* ordered InTe$_{0.5}$S$_{0.5}$ in #166: DFT (PBE) volume 27.0 Å^3/atom
* ZrPbS$_3$ in #62: HSE06 hybrid DFT computed E$_g$ 2.15 eV
* GeTiO$_4$ in #150: rev-vdW-DF2 (remark: doubtful: it includes the strain energy of another functional's geometry) heat of formation -2.33 eV/atom
* Ge2VSbS5 in P3m1: rev-vdW-DF2 highest spin moment of any atom 1.951 Bohr magnetons
* TiPbBa$_2$O$_6$ in #99: SevenNet-0 (machine-learned potential) heat of formation -2.43 eV/atom
* Ti$_2$SrBaO$_6$ in #25: vdW-DF-C09 (remark: doubtful: it includes the strain energy of another functional's geometry) configurational energy (Imm2 ordering taken as zero) -3.083 meV/atom
* θ-Al$_2$O$_3$ in #12: DFT (PBEsol) hole effective mass m$_h$* harmonically averaged over directions 4.205 m₀, Γ-point frequency of the computational cell's topmost phonon branch 815.9 cm⁻¹
* BeZnO2 in Pmn21: optB88-vdW volume 9.4 Å^3/atom
* HfSnS4 in P3m1, -2% biaxial strain in the (0001) plane: GW (G0W0 from LDA) computed E$_g$ 1.89 eV
* Li5PS4Cl2 in Amm2, +0.5% biaxial strain in the (001) plane: r2SCAN meta-GGA (remark: doubtful) c-axis length 5.920 Å
* Sc3Fe2CoSn3 in P-62m: DFT (PBE) volume 18.1 Å^3/atom
* InSc$_2$La$_2$N$_5$ in #12: PET-OMat-S (machine-learned potential) volume 14.7 Å^3/atom
* ordered NbS$_{1.5}$Se$_{0.5}$ in #6: PBE+D3(BJ) mass per unit volume 5.212 g/cm^3, average nearest-neighbor distance 2.475 Å, unit-cell parameter a 7.075 Å, b-axis lattice constant 3.330 Å, c-axis length 9.805 Å, lattice parameter β (conventional cell) 95.36 deg
* NiPt$_2$IrSi$_4$ in #6: r2SCAN meta-GGA (remark: doubtful: it includes the strain energy of another functional's geometry) heat of formation -0.66 eV/atom
* Pb$_8$S$_2$Se$_3$Te$_3$ in #25, uniaxial [001] strain of +1%: DFT (PBE) E(ε) − E(0) 0.386 meV/atom, σ$_{uniaxial}$ (tensile > 0) 0.409 GPa
* SiSn in F-43m: DFT (PBEsol) mass per unit volume 4.521 g/cm^3, average nearest-neighbor distance 2.597 Å, unit-cell parameter a 5.997 Å, shortest interatomic distance involving Sn 2.597 Å
* ordered Hg$_{0.5}$Zn$_{0.5}$S in #8, +1.6% biaxial strain parallel to (001), zero out-of-plane strain: r2SCAN meta-GGA effective mass of electrons 0.10 m₀
* Sr$_2$AsNbO$_6$ in #123: SevenNet-l3i5 (machine-learned potential) volume 13.6 Å^3/atom
* cubic ScLaO$_3$: GW (G0W0 from PBE) computed smallest direct gap 3.826 eV; vs lab value: ScLaO3 (Pnma): band gap = 6.0 eV (onset of optical conductivity)
* LiMg in P-6m2, +1.5% biaxial strain in the (10-10) plane, other dimensions held: CHGNet 0.3.0 (machine-learned potential) E(ε) − E(0) 1.399 meV/atom, mean in-plane stress (negative in compression) 0.716 GPa
* TaW$_2$ in #69: EAM (force field) lowest q = 0 optical phonon frequency ν$_{opt}$ (minus sign if imaginary) 87.20 cm⁻¹
* β-Si$_3$N$_4$, pressure: 5 GPa: DFT (PBEsol) unit-cell parameter a 7.575 Å, c-axis length 2.893 Å, mass per unit volume 3.240 g/cm^3, average nearest-neighbor distance 1.726 Å, shortest N nearest-neighbour distance 1.723 Å, maximum first-shell N–neighbour separation r$_{max}$ 1.731 Å; vs lab value: Si3N4 (P63/m) at ambient pressure: density = 3.2 g/cm³ (ceramic, hot-pressed, >95% Si3N4); Si3N4 (β, P63/m) at ambient pressure: a = 7.61, c = 2.91 Å
* Ti$_3$NbGe$_4$Si$_4$ in #5: DFT (PBEsol) volume 14.8 Å^3/atom
* Ir$_3$NdB$_2$ in #191: DFT-LDA DOS within ~0.2 eV of E$_F$ 1.925 states/eV per atom, spin polarisation near the Fermi level 91.65 %, highest spin moment of any atom 3.259 Bohr magnetons